Task: estimate the MS2 result for β-AlPt.
Answer: bulk modulus B 199 GPa

Q: What does PET-OMat-S (machine-learned potential) give for Sc5B2N7 (R3m) (remark: without LO-TO splitting)?
A: The highest phonon wavenumber at q = 0 (without LO–TO splitting) is 1088 cm-1.

Q: What does PET-OMAD-S (machine-learned potential) give for GaInPAs (P3m1) (pressure: 3 GPa)?
A: The mean atomic volume is 23 Å³ per atom.

Task: estimate the DFT-PBE result for PbTiBa<sub>2</sub>O<sub>6</sub> (P4/mmm) (pressure: 10 GPa).
Answer: computed E<sub>g</sub>^dir 0.776 eV

Q: What does AM05 give for SrGa2TiO6 (R32)?
A: The average electron effective mass is 1.14 m₀.

Q: What does r2SCAN+rVV10 give for TiSnSe4 (P3m1)?
A: The second-order elastic constant C<sub>33</sub> is 33.56 GPa, the second-order elastic constant C<sub>44</sub> is 7.15 GPa and the ν<sub>VRH</sub> is 0.261.

Q: What does MACE-MPA-0 (machine-learned potential) give for ZrGeN<sub>2</sub> (P4/mmm)?
A: The bulk modulus B is 151 GPa.

Q: What does DFT-PBEsol give for lithium bismuthate (R3c) (remark: doubtful)?
A: The static k value is 18.

Q: What does DFT-PBE give for Sn<sub>4</sub>Fe<sub>3</sub>Ru (R3)?
A: The magnetization M is 0.6 μB/atom.

Task: estimate the CHGNet 0.3.0 (machine-learned potential) result for a sheet of NbWS2Se2 (+0.75% biaxial strain in its plane).
Answer: E<sub>strain</sub> 0.874 meV per atom and mean in-plane stress (σ<sub>xx</sub> + σ<sub>yy</sub>)/2 (negative in compression) 0.489 N/m

Q: What does DFT (LDA) give for vanadium(II) selenide (Cmcm) (pressure: 4 GPa) (remark: doubtful: the gap is so narrow that the bands may be crossed or inverted)?
A: The computed band gap is 0.1 eV.

Q: What does PET-OMat-S (machine-learned potential) give for YScGaN3 (Imm2)?
A: The ΔE<sub>f</sub> is -1.2 eV per atom.

Task: estimate the DFT-PBE result for NiRu<sub>2</sub>Ir (P-6m2).
Answer: mean atomic volume 13 Å³ per atom

Task: estimate the revTPSS result for Cr3Se4 (C2/m) (spins alternating (010) planes).
Answer: mean atomic volume 19 Å³ per atom

Task: estimate the PET-OMat-S (machine-learned potential) result for CuNaK<sub>3</sub>Cl<sub>6</sub> (R-3m).
Answer: lowest q = 0 optical phonon frequency ν<sub>opt</sub> (minus sign if imaginary) 54.62 cm-1

Task: estimate the DFT (LDA) result for zinc monosulfide (P6<sub>3</sub>/mmc) (remark: doubtful: it includes the strain energy of another functional's geometry).
Answer: ΔE<sub>f</sub> -0.6 eV per atom
Experimentally, ZnS (sphalerite, F-43m) has a formation enthalpy of -206 kJ/mol (298 K).

Task: estimate the DFT-r2SCAN result for Ag<sub>2</sub>Na (Fd-3m).
Answer: density of electronic states g(E) within roughly 0.2 eV on either side of the Fermi level 0.280 states/eV per atom

Q: What does DFT-PBEsol give for Zn<sub>2</sub>CdO<sub>3</sub> (Imm2) (under biaxial strain of +1.5% in the (001) plane)?
A: The E<sub>strain</sub> is 1.318 meV per atom and the average in-plane stress (tensile positive) is 1.058 GPa.

Task: estimate the PBE+D3(BJ) result for VPt3S8 (P2/m).
Answer: magnetization M 0.1 μB/atom

Task: estimate the PET-OMAD-S (machine-learned potential) result for MoAlN<sub>2</sub> (R-3m).
Answer: second-order elastic constant C<sub>44</sub> 249.8 GPa, ν<sub>VRH</sub> 0.206, polycrystalline longitudinal sound velocity 9.362 km/s, shear sound speed (polycrystalline) 5.697 km/s and Debye temperature (elastic) 901.8 K

Task: estimate the PET-MAD-S 1.6 (machine-learned potential) result for ordered Ge<sub>0.5</sub>Sn<sub>0.5</sub>O<sub>2</sub> (P2<sub>1</sub>/c) (remark: without LO-TO splitting).
Answer: highest phonon wavenumber at q = 0 (without LO–TO splitting) 800 cm-1

Task: estimate the DFT (LDA) result for silicon(IV) selenide (Pa-3) (lattice fixed to that of SiS<sub>2</sub>).
Answer: computed band gap 0.0 eV
Experimentally, unstrained SiSe2 (phase not stated) has a band gap of 2.4 eV.

Q: What does PBEsol0 give for ordered CdS<sub>0.75</sub>Te<sub>0.25</sub> (P3m1) (under biaxial strain of -3.6% in the (0001) plane)?
A: The computed band gap is 0.8 eV.

Task: estimate the LAK result for chromous fluoride (P2<sub>1</sub>/c) (ε_[100] = +2.25%, uniaxial).
Answer: average electron effective mass 2.56 m₀

Q: What does HSE06@PBE give for ordered Hf<sub>0.5</sub>Zr<sub>0.5</sub>O<sub>2</sub> (P-4m2) (pressure: 16 GPa)?
A: The computed E<sub>g</sub>^dir is 6.340 eV.

Task: estimate the DFT-r2SCAN result for VBiMn<sub>2</sub>O<sub>6</sub> (Cmcm).
Answer: magnetization M 0.0 μB/atom

Task: estimate the rSCAN result for cubic zinc telluride (under biaxial strain of -0.8% in the (001) plane).
Answer: mean atomic volume 28 Å³ per atom
In experiments on unstrained ZnTe (F-43m), the volume is 28.22 Å³/atom (diffraction).

Q: What does DFT-PBEsol give for Tl2DyCuCl6 (Fm-3m) (on the lattice of Cs2DyCuCl6)?
A: The computed band gap is 0.0 eV.

Q: What does PET-OMat-S (machine-learned potential) give for MnCoFe<sub>2</sub> (P2/m)?
A: The ΔE<sub>f</sub> is 0.0 eV per atom.

Q: What does DFT-PBE give for AlCo<sub>4</sub>SiO<sub>8</sub> (F-43m) (ε_[111] = -1.2%, uniaxial)?
A: The magnetization M is 0.9 μB/atom.

Task: estimate the vdW-DF-cx result for dipotassium monosulfide (Fm-3m) (remark: without LO-TO splitting).
Answer: highest phonon wavenumber at q = 0 (without LO–TO splitting) 168 cm-1

Task: estimate the DFT-PBE result for CsTlF2 (P4/mmm).
Answer: computed E<sub>g</sub>^dir 3.523 eV